HfTaNb2Ni4Si8 [I4mm], spins alternating (110) planes by HSEsol -> mean density of states in a window of roughly ±0.4 eV centred on E_F 0.334 states/eV per atom, largest atomic spin magnetic moment 0.093 Bohr magnetons
CaSiS3 [Pm-3m] by GAM -> ΔE_f -0.4 eV atom⁻¹
SbTe [Fm-3m] by HSE06 -> computed energy gap 0.0 eV
SnZn2SeS2 [C2/m] by PET-OMat-S (machine-learned potential) (remark: without LO-TO splitting) -> ω_max(Γ) 299 cm^-1
Zr-Ni-In compound Zr4NiIn [P4/mcc], at 6 GPa by v2-sregTM (remark: doubtful) -> index of refraction n for 589 nm light 2.527
WMoSi3C5 [R3m] by MACE-MPA-0 (machine-learned potential) -> volume 11 Å³ per atom
InAl5P2As4 [P3m1], -0.5% biaxial strain in the (0001) plane by r²SCAN -> threshold energy for strong absorption (10 per micrometer) 3.010 eV, reflectivity at 589 nm 28.22 %, index of refraction n for 589 nm light 3.265, 589 nm extinction coefficient 0.074, index of refraction n for 193 nm light 1.519, 193 nm extinction coefficient 2.820
ScHSSe [Cmc21], +2% biaxial strain in the (010) plane by r2SCAN+D3(BJ) -> median optical excitation energy 5.178 eV, elastic strain energy 5.682 meV per atom, average in-plane stress (tensile positive) 2.109 GPa
neodymium nickel aluminum silicide Nd2Ni4AlSi3 [P-4m2] by PBEsol -> volume 15 Å³ per atom
Rh-Ag compound Rh7Ag [Fm-3m] by HSE12s -> wavenumber of the lowest-lying optical phonon at the Brillouin zone centre (negative if imaginary) 103.4 cm^-1
GdH3 [P63/mmc] by mBEEF -> volume 10 Å³ per atom [measured: GdH3 (P-3c1): volume 10.13 Å³/atom (diffraction)]
potassium mercury chloride KHgCl3 [Pm-3m] by PET-MAD-S 1.6 (machine-learned potential) (remark: without LO-TO splitting) -> ω_max(Γ) 242 cm^-1